Calculated properties

wurtzite indium antimonide by DFT-PBEsol => lowest Γ-point phonon frequency excluding acoustic modes (imaginary reported as negative) 27.87 cm⁻¹
In5NP2As2 (space group R3m) by r2SCAN+D3(BJ)-ATM => average volume per atom 24.4 Å^3/atom
Sc-Ti-In compound ScTiIn (space group Cmcm) by DFT-HSE06 => average volume per atom 21.0 Å^3/atom
magnesium copper indium sulfide Mg2CuInS4 (space group I-42m) by r2SCAN+D3(BJ)-ATM => average high-frequency dielectric constant 5.418, zero-frequency electronic refractive index (directional average) 2.328
Ta4AlW5 (space group P4/mmm), -0.5% biaxial strain in the (001) plane by DFT-r2SCAN => a 3.261 Å, unit cell dimension c 15.46 Å, D_calc 16.86 g/cm³, nearest-neighbor distance averaged over all atoms 2.763 Å, shortest W–X distance (X in the first shell) 2.678 Å, largest W–ligand distance in the first coordination shell 3.261 Å
calcium palladium fluoride CaPdF6 (space group Fm-3m), (111) in-plane biaxial strain of +2% by PET-OMat-S (machine-learned potential) => average volume per atom 18.5 Å^3/atom [experiment: unstrained CaPdF6 (R-3): volume 14.18 Å³/atom (diffraction)]
LiZnPS4 (lithium zinc thiophosphate) (space group I-4) by DFT-r2SCAN => calculated bandgap energy 3.12 eV [experiment: band gap 3.38 eV (powder, optical gap)]
Mg2SeBr2 (space group P-3m1) by r2SCAN+D3(BJ) => orientationally averaged effective hole mass (harmonic average) 0.559 m₀
TaNb5AsSb5 (space group Imm2) by MACE-MPA-0 (machine-learned potential) => VRH shear modulus G 68.88 GPa, isotropic Young's modulus in the Voigt–Reuss–Hill (VRH) scheme 179.5 GPa, VRH Poisson's ratio 0.303, longitudinal wave speed cL in a polycrystal 5.252 km s⁻¹, polycrystalline shear wave velocity 2.793 km s⁻¹, Debye temperature from elastic constants 337.7 K
Si3GeSn2 (space group I-4m2), (001) in-plane biaxial strain of +3%, no out-of-plane cell relaxation by DFT-HSE06 => calculated minimum vertical band gap 0.522 eV
magnesium zinc selenide MgZn4Se5 (space group I-4m2) by DFT-r2SCAN (remark: without LO-TO splitting) => ω_max(Γ) 338 cm⁻¹
Cs2BaMgI2Br4 (space group I4/mmm) by DFT-r2SCAN => calculated bandgap energy 4.57 eV
LiGaF4 (space group Cmmm) by PET-MAD-S 1.6 (machine-learned potential) => enthalpy of formation -3.02 eV/atom
ZrMn3CoCu (space group R3m) by DFT-PBEsol => density of states within about 0.4 eV of the Fermi energy 1.255 states/eV per atom, spin polarization around the Fermi energy 3.59 %, maximum local spin moment 0.522 μ_B, alloy formation enthalpy from the F-43m parent compounds ZrCo4Cu and ZrMn4Cu 4.203 meV atom⁻¹
CdMg4S2Se3 (space group R3m) by r2SCAN-L => average volume per atom 25.1 Å^3/atom
NiGaO3 (space group P63/mmc), -1% biaxial strain in the (11-20) plane by DFT-PBEsol => strain along the (11-20) plane normal 1.138 %
Ti-Ir compound TiIr (space group Cmmm) by DFT-PBEsol => lowest Γ-point phonon frequency excluding acoustic modes (imaginary reported as negative) 101.1 cm⁻¹
MgY2SiO6 (space group R-3) by DFT-HSE06 => average volume per atom 10.2 Å^3/atom
Ge2Bi2S2Te3 (space group R3m) by rev-vdW-DF2 => electron effective mass 0.21 m₀
lithium strontium rhodium fluoride LiSrRhF6 (space group P312) by r2SCAN+SOC (remark: doubtful) => electron effective mass 5.88 m₀
SrTa2Pt2 (space group I4/mmm) by DFT-PBEsol (remark: without LO-TO splitting) => ω_max(Γ) 183 cm⁻¹
Ga4P2BiSb (space group P-4m2) by PET-OMAD-S (machine-learned potential) => VRH shear modulus G 29.65 GPa, isotropic Young's modulus in the Voigt–Reuss–Hill (VRH) scheme 75.96 GPa, elastic stiffness coefficient c11 103.6 GPa, elastic stiffness coefficient c12 26.61 GPa, elastic stiffness coefficient c13 43.64 GPa, elastic stiffness coefficient c33 85.62 GPa
cadmium mercury telluride CdHgTe2 (space group Pmn2_1), under an applied pressure of 1 GPa by DFT-r2SCAN => calculated bandgap energy 0.34 eV
K3NaSe4O10 (space group Pm) by MACE-MPA-0+D3(BJ) (machine-learned potential) => average volume per atom 18.5 Å^3/atom
Sc2InGaN4 (space group P3m1), -0.8% uniaxial strain along [0001] by DFT-r2SCAN => ΔE vs. the undeformed cell 0.314 meV atom⁻¹, uniaxial stress (tension positive) -0.771 GPa
Ag2ZnAsS4 (space group I-42m) by PET-OMAD-S (machine-learned potential) => elastic stiffness coefficient c44 17.28 GPa, VRH Poisson's ratio 0.450, longitudinal wave speed cL in a polycrystal 4.005 km s⁻¹, polycrystalline shear wave velocity 1.206 km s⁻¹, Debye temperature from elastic constants 147.2 K
InGaAlPTe3 (space group Cm) by DFT-r2SCAN => average distance d_avg from Ga to the 4 nearest atoms 2.581 Å, average distance d_avg from In to the 4 nearest atoms 2.749 Å
Sc-Pt-Pd-Zn compound ScPtPdZn (space group I-4m2) by optB88-vdW => enthalpy of formation -0.94 eV/atom
YHfTiIr2 (space group F222) by HISS => calculated bandgap energy 0.00 eV
B2 potassium hydride, (001) in-plane biaxial strain of +2.4%, no out-of-plane cell relaxation by DFT-PBEsol => εs 12.6
Ni-Au-In compound Ni2AuIn3 (space group Cmmm) by DFT-r2SCAN => enthalpy of formation -0.23 eV/atom
cobalt bismuth sulfide CoBiS (space group Pmn2_1) by r2SCAN+rVV10 => enthalpy of formation -0.26 eV/atom